Calculated properties

formula, symmetry, system, functional, result, lab value
KPO3, R3m, gap: G0W0, the Bethe-Salpeter equation (on r²SCAN's bands), "lowest singlet exciton binding energy from the Bethe–Salpeter equation 2.640 eV; E(first bright exciton) − E(S1) 1733 meV; total oscillator strength of the first bright excitonic transition 1.05 per nm³; oscillator strength f of the lowest-energy bright exciton, maximized over light polarization 1.6 per nm³; ΔEST 337.7 meV", -
melilite-type BeCa₂Si₂O₇, -, -, r2SCAN meta-GGA, electron DOS mass 0.52 m_e; electron effective mass in the lightest direction 0.50 m_e; heaviest principal electron mass 0.58 m_e; vertical energy gap from the conduction band edge to the next band up 1.42 eV; hole DOS mass 11.84 m_e; effective hole mass mh* along the direction of smallest mass 2.98 m_e, -
Sm3Ga5HfO14, P1, -, r2SCAN meta-GGA, atomic volume 13 Å3/atom, -
WSbAsO₆, "Pc, no. 7", -, r2SCAN meta-GGA, ΔHf -1.8 eV atom⁻¹, -
scheelite-type yttrium arsenate, -, -, "a calculation of effective masses (r²SCAN on HSE06's structure, without spin-orbit coupling)", effective hole mass mh* along the direction of smallest mass 2.96 m_e; effective hole mass mh* along the direction of largest mass 8.01 m_e; splitting between the top two valence bands at the VBM 0.00 eV; smallest splitting between the lowest and next conduction bands near the conduction band minimum 1.23 eV; minimum splitting between the top two valence bands near the VBM 0.00 eV, -
sodium hexafluoroaluminate (Na₃AlF₆), "Pa3̄, no. 205", spin-restricted, r²SCAN+rVV10, ΔHf -3.4 eV atom⁻¹, "Na3AlF6 (P21/c): formation enthalpy = -3312 kJ/mol (298 K, Kubaschewski's thermochemical tables)"
LaPt2B, P6222, -, r²SCAN+rVV10, "signed spin polarisation of the current (majority +, minority −) 0.0 %; Fermi velocity (RMS average) 4.33 10⁵ m/s; minimum plasma energy ħω_p over all directions 2.45 eV; ρλ figure of merit 28.6 10⁻¹⁶ Ω m²; product of bulk resistivity and mean free path along the most favourable axis 20.8 10⁻¹⁶ Ω m²; resistivity × electron MFP, worst axis 35.3 10⁻¹⁶ Ω m²", -
monoclinic CuF2, P21/c, -, r²SCAN+rVV10, B0 90 GPa, -
Hg₂Sb₄O₅Br₄, "C2/c, no. 15", -, r2SCAN meta-GGA, ΔHf -1.1 eV atom⁻¹, -
BaTc2As2, Amm2, -, r²SCAN+rVV10, crystal density 6.50 g/cm³; cohesive energy per atom 5.00 eV atom⁻¹; density of states at the Fermi level 0.655 per eV per atom, -
HfLuN₂, "R3̄m, no. 166", -, r2SCAN meta-GGA, net magnetic moment μ 0.0 μB/atom, -
MoPa₃, "Fm3̄m, no. 225", -, r2SCAN meta-GGA, atomic volume 22 Å3/atom, -